Computed values

compound  symmetry  experimental value  functional  remark  volume [Å³/atom]
orthorhombic TiNbAl6  Cmmm  -  PBEsol  -  15.6
trigonal CoNiCu  P3m1  -  MACE-MPA-0 (machine-learned potential)  -  11.3
orthorhombic Sc3AlInN5  Imm2  -  PBEsol  -  11.0
sphalerite-type CdSe  -  CdSe (P63mc): volume 28.05 Å³/atom (diffraction)  PBE+D3  -  28.8
bcc Sb  -  Sb (R-3m): volume 29.99 Å³/atom (78 K, diffraction)  PBE  -  27.2
rhombohedral PbSi3C3Sn  R3m  -  rev-vdW-DF2  -  15.2
TaVSi4  F222  -  PET-OMat-S (machine-learned potential)  -  13.9
face-centered cubic Pt  -  volume 15.09 Å³/atom (diffraction)  PBEsol  -  15.0
tetragonal ordered Zr0.5Ti0.5O2  I41md  -  PBEsol  -  11.6
orthorhombic CsBaI3  Pnma  -  PET-MAD-S 1.6 (machine-learned potential)  doubtful: a label or description may not fit the structure that was computed  50.3
trigonal ordered HfSe1.5S0.5  P-3m1  -  r²SCAN+rVV10  -  24.5
C11b MoSi2  -  volume 13.42 Å³/atom (diffraction)  PET-MAD-S 1.6 (machine-learned potential)  -  13.3
monoclinic InGaAlP3  Cm  -  PBE  -  22.5
SnSi3  P3m1  -  CHGNet 0.3.0 (machine-learned potential)  -  23.8
SrSnPb2  P4/mmm  -  MACE-MPA-0 (machine-learned potential)  -  31.1
monoclinic BiSbS3  Cm  -  PBE+D3(BJ)  -  24.5
monoclinic PtNi4  C2/m  -  EAM (force field)  -  11.6
triclinic Cd5Hg3SSeTe6  P1  -  PBE  -  34.4
rhombohedral Pb4SnSe5  R-3m  -  LDA  -  26.7
trigonal Cu2Sb2Se5  P-3m1  -  PBE+D3(BJ)  -  21.3
Mo4GaS8  F-43m  volume 17.77 Å³/atom (diffraction)  SevenNet-0 (machine-learned potential)  -  18.2
monoclinic Na5LiCl4Br2  C2  -  PET-MAD-S 1.6 (machine-learned potential)  -  22.6
orthorhombic KTiZr2O6  Amm2  -  PBEsol  -  19.0
fluorite-type BaCl2  -  volume 32.95 Å³/atom (diffraction)  PBEsol  -  31.4